First-principles data

| crystal | space group | case | theory | remark | result | measured |
|---|---|---|---|---|---|---|
| LaBi2Cu3O3S3 | No. 59 | H at an interstitial site | the study of a defect (r2SCAN, against HSE06's band edges) | - | E_form (mid-gap Fermi level, growth conditions favoring the defect) 1.81 eV | - |
| RbYHf2O6 | No. 162 | - | r2SCAN+rVV10 | - | ΔH_f -3.40 eV/atom | - |
| Rb4Nb9O16 | C2/m | - | r2SCAN meta-GGA | - | atomic volume 14.1 Å3/atom | - |
| K2Hf3Pd9As3P4 | No. 174 | - | r2SCAN+rVV10 | - | ΔH_f -0.75 eV/atom | - |
| KNi2Al2Ge2SbO12 | No. 2 | - | r2SCAN+U | - | largest atom-resolved magnetic moment 1.70 μ_B; magnetic polarization J 0.00 T; energy of the lowest non-ferromagnetic order relative to the ferromagnetic state -2 meV per magnetic atom | - |
| Na2CrO4 | R-3 | - | r2SCAN+U | - | density 2.57 g/cm^3; E_hull (compound itself excluded from the hull) 28 meV/atom | Na2CrO4 (Cmcm): density = 2.723 g/cm³ (given as specific gravity) |
| Ta4Mo9Sb2As2 | No. 12 | nonmagnetic calculation | r2SCAN meta-GGA | - | ΔH_f -0.15 eV/atom | - |
| 3C-SiC | F-43m | (111) surface | r2SCAN+rVV10 | may be polar | surface energy γ 4.48 J/m2 | SiC (hexagonal, P63mc): mean surface energy = 3 J/m² |
| In15SnSi7O36(PO4) | No. 6 | - | r2SCANh | - | atomic volume 14.3 Å3/atom | - |
| MgZn2In4Al3SnSbN12 | No. 1 | - | G0W0 with spin-orbit coupling | - | calculated band gap 2.02 eV | - |
| GdSn22SbO48 | No. 35 | - | r2SCAN, with PBEsol's ε∞ | - | static ε_r 12.4 | - |
| Sr3Al10Si2 | No. 139 | - | r2SCAN meta-GGA | - | atomic volume 21.5 Å3/atom | - |
| Ta12Sn6N5 | No. 12 | nonmagnetic calculation | r2SCAN meta-GGA | - | ΔH_f -0.52 eV/atom | - |
| Cd3O2S | No. 9 | - | HISS | - | HISS-predicted energy gap 1.76 eV; calculated excess of the smallest direct bandgap over the fundamental bandgap at the HISS level 0.00 eV | - |
| Li6Zn2P(10-11) surface | No. 164 | - | r2SCAN meta-GGA | perhaps lowered by a distortion | surface energy γ 0.67 J/m2 | - |
| CaY6Nb6O18 | No. 148 | - | r2SCAN meta-GGA | - | modulus of elasticity in shear 53 GPa; Young's modulus of elasticity 141 GPa | - |
| Hf2N2Te | No. 194 | - | HSE06 hybrid DFT | - | density 10.48 g/cm^3; E_hull (compound itself excluded from the hull) -31 meV/atom | - |
| α-TeO2(101) surface | - | - | r2SCAN meta-GGA | - | VBM depth below vacuum 6.35 eV | - |
| antifluorite K2Se | Fm-3m | As on Se's site | the study of a defect (r2SCAN, along one configuration coordinate) | - | room-temperature spectral width of the acceptor emission 0.36 eV; Huang–Rhys parameter S of the defect center 23.6 | - |
| La3BiMgO4 | No. 107 | - | r2SCAN meta-GGA | - | density 7.06 g/cm^3; E_hull (compound itself excluded from the hull) 68 meV/atom; cohesive energy 5.97 eV/atom | - |
| Th2SiTe2 | No. 164 | - | r2SCAN+D4 | - | modulus of elasticity in shear 12 GPa; Young's modulus of elasticity 31 GPa | - |
| NbNi2Si2 | No. 139 | - | r2SCAN meta-GGA | - | bulk modulus K 208 GPa | - |
| Li6Ti12Cu2B32Br | No. 166 | - | r2SCAN meta-GGA | - | atomic volume 10.1 Å3/atom | - |
| Cu3VO4 | No. 21 | - | r2SCAN+U | - | calculated E_g^dir 0.78 eV | Cu3VO4 (I-42m): optical gap = 1.17 eV (roughly, at an unstated temperature, by diffuse reflectance, on a powder) |
| MnAs2 | Pa-3 | - | r2SCAN meta-GGA | - | largest atom-resolved magnetic moment 3.36 μ_B; magnetic polarization J 0.63 T; magnitude of the spin polarisation P at the Fermi energy 72 %; energy of the lowest non-ferromagnetic order relative to the ferromagnetic state 101 meV per magnetic atom | - |
| Ti3AlGeSi4 | No. 36 | - | r2SCAN meta-GGA | - | density 4.46 g/cm^3; E_hull (compound itself excluded from the hull) 23 meV/atom; cohesive energy 4.99 eV/atom; density of states at the Fermi level 0.24 per eV per atom | - |
| Al5As3S3 | No. 7 | - | HSE06 hybrid DFT | - | calculated E_g^dir 2.47 eV | - |
| CsNaO | No. 166 | - | r2SCAN+rVV10 | - | modulus of elasticity in shear 10 GPa; Young's modulus of elasticity 26 GPa | - |
| Ba2ThZrO6 | No. 14 | - | r2SCAN, of the electrons alone, at long wavelengths | - | birefringence magnitude 0.021; real part of the refractive index 2.057 | - |
| Re3TcGa2Al2Si4 | P4mm | (100) surface | r2SCAN meta-GGA | - | surface energy γ 2.54 J/m2 | - |
| Cs2LiAlAs2 | No. 72 | - | r2SCAN+rVV10 | - | ΔH_f -0.80 eV/atom | - |
| Mg8Cd7Sn16GeP32 | No. 1 | - | HSEsol | - | atomic volume 24.5 Å3/atom | - |